Calculated properties

1. Cs₂K₄Pd₃C₆ (space group P31m): DFT-r2SCAN volume 26 Å³/atom
2. MnNiSn(210) surface (space group F4̄3m): DFT-r2SCAN surface energy 1.4 J/m2
3. La₃Bi₃O₁₁ (space group Pn3̄): DFT-r2SCAN density 7.96 g/cm³, energy above competing phases 92 meV/atom, cohesive energy 5.13 eV/atom, states at Fermi level 0.23 per eV per atom
4. Pt2Ga (space group Fm-3m), spin-orbit: if heavy: the Boltzmann equation for a metal (on r2SCAN's electron-phonon coupling, with PBEsol's spin-orbit correction) phonon-limited resistivity at 300 K in r2SCAN, with any correction for spin-orbit coupling 4.74 μΩ cm, phonon-limited resistivity at 300 K along the best direction in r2SCAN, with any correction for spin-orbit coupling 4.74 μΩ cm, ratio of the highest to the lowest resistivity by direction in r2SCAN, with any correction for spin-orbit coupling 1.00, mean free path of electrons at 300 K in r2SCAN, with any correction for spin-orbit coupling 25.7 nm, Drude lifetime of the electrons at 300 K 21.9 fs, resistivity at 300 K of a square wire 8 nm wide in r2SCAN, with any correction for spin-orbit coupling 20.8 μΩ cm
5. Ta₂NbRu₃ (space group Pmma): DFT-r2SCAN net magnetic moment 0.0 μB/atom
6. Re2RhB (space group Cmcm): DFT-r2SCAN volume 12 Å³/atom
7. Cs₆Pt₇Ge₇ (space group P6̄): r2SCAN, from the optical spectrum plasma energy of the free electrons 2.64 eV
8. Li₅MgZnAs₃ (space group P3m1): DFT-r2SCAN volume 17 Å³/atom
9. Mg3Sb2Se6 (space group C2/m): DFT-r2SCAN net magnetic moment 0.0 μB/atom
10. La₅Ir₃ (space group P4/ncc): DFT-r2SCAN spin polarisation of the current, negative for the minority spin 0.00 %, lowest plasma frequency of any direction 1.53 eV, highest plasma frequency of any direction 2.10 eV, resistivity times mean free path 35.0 10⁻¹⁶ Ω m², resistivity times mean free path, along the best axis 25.5 10⁻¹⁶ Ω m², resistivity times mean free path, along the worst axis 43.1 10⁻¹⁶ Ω m²
11. Ba₂AuAs (space group R3̄m): DFT-HSE06 calculated least direct gap 1.10 eV
12. InVO₄ (space group P2₁/m): r2SCAN+U formation energy -2.1 eV/atom
13. Mg3Zr4N7 (space group Cmmm): r2SCAN+rVV10, from the optical spectrum plasma energy of the free electrons 2.99 eV
14. LaGaAlN3 (space group Cc): DFT-r2SCAN formation energy -1.2 eV/atom
15. SrLaC4 (space group I41/amd): DFT-r2SCAN volume 18 Å³/atom
16. CdI (space group P6₃/mmc): HSE06+D3 net magnetic moment 0.0 μB/atom
17. La4CON2 (space group I4/mmm): DFT-PBEsol formation energy -1.4 eV/atom
18. NiPtO₂ (space group Pmna): r2SCAN+U volume 12 Å³/atom
19. Rh₂Ge (space group Fm3̄m): DFT-r2SCAN volume 16 Å³/atom; vs observed: Rh2Ge (Pnma): volume 13.73 Å³/atom (diffraction)
20. NaCuO (space group Cmme): DFT-r2SCAN shear modulus 26 GPa, Young's modulus 68 GPa
21. ordered Ta₀.₂Nb₀.₈Cd (space group Amm2): anisotropic Eliashberg theory in r2SCAN superconducting temperature by anisotropic Eliashberg theory in r2SCAN 6.2 K
22. La₄Si₂O₇S₃ (space group I4₁/amd): DFT-r2SCAN shear modulus 49 GPa, Young's modulus 129 GPa
23. In₆TeO₁₂ (space group R3̄): DFT-HSE06 calculated least direct gap 2.87 eV
24. Cd₂NiO₄(111) surface (space group P4₁22), no spin: r2SCAN+U (remark: may be polar) surface energy 1.2 J/m2